First-principles data

Task: estimate the r²SCAN0 result for silicon(IV) oxide (space group P-1, triclinic).
Answer: computed widest gap near the Fermi level 8.908 eV and computed gap between filled and empty levels 8.908 eV
As measured, SiO2 (phase not stated) has a band gap of 9.0 eV (indirect).

Task: estimate the GAM result for LiBaSb (space group P6₃/mmc, hexagonal).
Answer: computed widest gap near the Fermi level 0.421 eV and computed gap between filled and empty levels 0.421 eV

Task: estimate the DFT-HSE06 result for a molybdenum-for-aluminum substitution in YAP (yttrium monoaluminate) (1 in 8).
Answer: computed widest gap near the Fermi level 3.312 eV, computed gap between filled and empty levels 3.312 eV and net spin moment of the cell 3 μB

Task: estimate the OFR2 result for neutral phosphorus on the aluminum site (site 3 of 3) in InAl₃P₃As (space group Cm, monoclinic) (48-atom cell).
Answer: computed widest gap near the Fermi level 0.822 eV and computed gap between filled and empty levels 0.329 eV

Q: What does AM05+U give for neutral manganese on the lithium site in LiMnPO₅ (space group P-1, triclinic) (32-atom cell)?
A: The computed widest gap near the Fermi level is 0.955 eV and the computed gap between filled and empty levels is 0.955 eV.

Q: What does DFT-HSE06 give for neutral interstitial fluorine in cadmium metastannate (space group R3c, rhombohedral) (40-atom cell)?
A: The computed widest gap near the Fermi level is 1.795 eV, the computed gap between filled and empty levels is 1.795 eV, the net spin moment of the cell is 1 μB and the largest spin moment on one atom is 0.739 μB.
Measurements on undoped CdSnO3 (Pnma) find a band gap of 3.0 eV (powder).

Task: estimate the DFT-HSE06 result for a selenium-for-oxygen substitution (next to 1 Ga and 1 Ta) in catangasite (Ca₃Ga₃Si₂TaO₁₄) (1 in 28).
Answer: computed widest gap near the Fermi level 4.215 eV and computed gap between filled and empty levels 4.215 eV

Task: estimate the evGW0@r²SCAN result for a sulfur-for-oxygen substitution (site 3 of 7) in SrHgAs₂O₇ (space group P-1, triclinic) (7.14% S).
Answer: computed widest gap near the Fermi level 3.392 eV and computed gap between filled and empty levels 3.392 eV

Task: estimate the DFT-HSE06 result for a selenium-for-chlorine substitution (site 1 of 2) in Cs₂NbOCl₅ (space group I4mm, tetragonal) (1 in 20).
Answer: computed widest gap near the Fermi level 1.788 eV, computed gap between filled and empty levels 1.788 eV, net spin moment of the cell 1 μB and largest spin moment on one atom 0.664 μB

Q: What does DFT-HSE06 give for a vanadium-for-zirconium substitution in zirconium(IV) oxide (space group Pca2₁, orthorhombic) (1 in 16)?
A: The computed widest gap near the Fermi level is 3.385 eV, the computed gap between filled and empty levels is 3.385 eV, the net spin moment of the cell is 1 μB and the largest spin moment on one atom is 0.822 μB.
Experiment gives undoped ZrO2 (P21/c) a band gap of 5.5 eV.

Task: estimate the DFT-HSE06 result for a bismuth-for-arsenic substitution in Be₂SnSiAs₄ (space group I-4, tetragonal) (5% Bi).
Answer: computed widest gap near the Fermi level 1.161 eV and computed gap between filled and empty levels 1.161 eV

Task: estimate the DFT-HSE06 result for a copper-for-magnesium substitution in magnesium metavanadate (space group C2/c, monoclinic) (1 in 4).
Answer: computed widest gap near the Fermi level 3.691 eV, computed gap between filled and empty levels 3.691 eV, net spin moment of the cell 1 μB and largest spin moment on one atom 0.787 μB

Task: estimate the rMS-RPBEl result for a neutral Ge vacancy (5-fold site) in Zr3Ge3N8 (space group Imm2) (28-atom cell).
Answer: computed widest gap near the Fermi level 1.228 eV and computed gap between filled and empty levels 1.228 eV

Task: estimate the DFT (LDA) result for a bismuth-for-phosphorus substitution in chalcopyrite cadmium germanium diphosphide (space group I-42d, tetragonal) (1 in 16).
Answer: computed widest gap near the Fermi level 0.424 eV and computed gap between filled and empty levels 0.424 eV
When undoped CdGeP2 (I-42d) is measured, the band gap is 1.72 eV.

Task: estimate the PBE0@PBE result for a neutral carbon vacancy defect (site 1 of 6) in SnSi₅C₆ (space group Cm, monoclinic) (36-atom cell).
Answer: computed widest gap near the Fermi level 1.389 eV and computed gap between filled and empty levels 1.389 eV

Task: estimate the DFT (LDA) result for a neutral cadmium vacancy defect in MgCdZn₄S₆ (space group R3m, rhombohedral) (48-atom cell).
Answer: computed widest gap near the Fermi level 1.830 eV and computed gap between filled and empty levels 0.000 eV